As measured, ZnTe (zincblende, F-43m) has a bulk modulus of 51 GPa. DFT (PBE) gives wurtzite ZnTe a bulk modulus of 50 GPa.

When CsPbI3 (Pnma) at ambient pressure is measured, the volume is 47.46 Å³/atom (295 K, diffraction). DFT-LDA gives alpha-CsPbI3 (Pm-3m) (at 3 GPa) a volume of 41.6 Å³/atom.

DFT (PBE) gives ZrMoN2 (R-3m) a lattice constant a of 3.197 Å, a lattice constant c of 15.03 Å, a density of 8.059 g/cm³ and a mean distance to the nearest neighbour of 2.227 Å.

In experiments on unstrained CoAs2 (P21/c), the band gap is 0.35 eV (thermal gap, approximate). r2SCANh predicts that CoAs₂ (P2₁/c, monoclinic) ([010]–[001] shear strain: +1.5%) (remark: doubtful: the step to a band edge, which was taken from another method's bands, may not hold here) has a calculated smallest direct gap of 0.759 eV.

DFT-LDA gives BiSbSe2Te (R3m) a volume of 28.2 Å³/atom.

AM05 gives Mg₂HfGeO₆ (R3, rhombohedral) a calculated smallest direct gap of 3.957 eV.

DFT-LDA predicts that SnGe₂Se₂Te (P3m1, trigonal) (remark: doubtful: the gap is so narrow that the bands may be inverted) has a mean electron effective mass of 0.12 m_e.

DFT (PBEsol) predicts that LiTaO3 (Cmcm) (-3% biaxial strain in the (100) plane, other dimensions held) has an energy relative to the unstrained cell of 20.68 meV/atom and a mean in-plane stress, positive in tension of -8.131 GPa.

vdW-DF-cx predicts that WSnS₃Se (P3m1, trigonal) ((0001) biaxial strain, ε = -2%) has a density of states within about 0.2 eV of the Fermi level of 0.314 states/eV per atom.

SCAN predicts that ordered Nb₀.₅Ta₀.₅Si (Pmm2, orthorhombic) has a density of states within about 0.2 eV of the Fermi level of 0.357 states/eV per atom and a mean Fermi velocity of 7.272 10⁵ m/s.

PET-OMat-S (machine-learned potential) gives PbSn₄S₅ (I4/mmm, tetragonal) a formation energy of -0.45 eV/atom.

DFT (PBEsol) gives SrY₂CoO₅ (Immm, orthorhombic) (remark: without LO-TO splitting) a highest zone-center phonon frequency of 847 cm-1.

DFT (PBE) predicts that MnCoF₄ (Cmmm, orthorhombic) (uniaxially strained by +1.6% along [100]) (remark: doubtful: it includes the strain energy of another functional's geometry) has an energy relative to the unstrained cell of -1.099 meV/atom.

DFT (PBEsol) gives ordered GaAs₀.₇₅Sb₀.₂₅ (Amm2, orthorhombic) a density of 5.368 g/cm³, a mean distance to the nearest neighbour of 2.476 Å, a lattice constant a of 4.087 Å, a lattice constant b of 8.185 Å, a lattice constant c of 11.57 Å and a mean distance from the As site to its 4 nearest neighbours of 2.479 Å.

DFT (PBE) predicts that MgCdSn₂O₆ (R3, rhombohedral) has a lattice constant a of 5.455 Å, a lattice constant c of 14.65 Å, a density of 6.205 g/cm³, a mean distance to the nearest neighbour of 2.094 Å, a shortest distance from O to its first shell of neighbours of 2.069 Å and a longest distance from O to its first shell of neighbours of 2.233 Å.

r2SCAN+D3(BJ) gives WReS₄ (P2₁/m, monoclinic) (at 2 GPa) a calculated band gap of 0.00 eV.